Li2NaInCl6 (R3) / evGW@r2SCAN / calculated band gap: 7.3 eV
Ag3Sb (Pmmn), +0.75% (010) biaxial strain / HISS+SOC / calculated band gap: 0.0 eV [measured: unstrained Ag3Sb (phase not stated): band gap = 0 eV (metallic, no gap)]
SrAuZn2Ga (I4mm) / HSE / calculated band gap: 0.0 eV
Cd2SCl2 (P-3m1) / DFT-LDA / calculated band gap: 1.7 eV
MoPt2S6 (C2/m) / GGA-PBEsol / calculated band gap: 0.0 eV
Pt3Cu2 (R-3m), at 8 GPa / PBEsol+SOC / calculated band gap: 0.0 eV
Rb2PdS2 (Immm), fixed K2PdS2 cell / HSE / calculated band gap: 2.3 eV
TaWGe2 (Pm) / HSE / calculated band gap: 0.0 eV
NaScTe2 (P6_3/mmc) / DFT-LDA / calculated band gap: 0.4 eV [measured: NaScTe2 (R-3m): band gap = 1.2 eV (powder, optical absorption)]
Na6OSe2 (P-3m1), fixed Na6OTe2 cell / r²SCAN / calculated band gap: 1.7 eV
VMnIrNi (Pmmm), -2% [100] uniaxial strain / GGA-PBEsol (remark: doubtful) / calculated band gap: 0.0 eV
NaTbO2 (I4_1/amd), -1% (001) biaxial strain / LDA (VWN) / calculated band gap: 0.0 eV
CdN6 (C2), -1.2% [100] uniaxial strain / DD-r2SCANH / calculated band gap: 4.8 eV
MgCN2 (R-3m), +2.25% (0001) biaxial strain / HSE / calculated band gap: 5.3 eV
Ga3Pt2 (P-3m1) / r²SCAN / calculated band gap: 0.0 eV
NbPdPt (Imm2), on the lattice of NbCoPd / SCAN+rVV10 / calculated band gap: 0.0 eV
Be2SSe (P-4m2) / B3PW91 / calculated band gap: 3.8 eV
InGa5P6 (P-4m2) / HSE / calculated band gap: 2.2 eV
Ta2WMoAs4 (Amm2), on the lattice of Ta2WMoP4 / HSE / calculated band gap: 0.0 eV
Bi2Se3 (C2/m) / BEEF-vdW / calculated band gap: 0.7 eV [measured: Bi2Se3 (tetradymite, R-3m): band gap = 0.27 eV (298 K)]
ScInAl2N4 (R3m) / HSE / calculated band gap: 2.7 eV
Ca6Se3O2 (C2/m) / HSE / calculated band gap: 0.7 eV
Ti4ZrS5Se5 (P3m1), fixed Hf4ZrS5Se5 cell / HSE06+D3(BJ) / calculated band gap: 0.4 eV
GaInS2 (R3m) / TPSSh / calculated band gap: 1.2 eV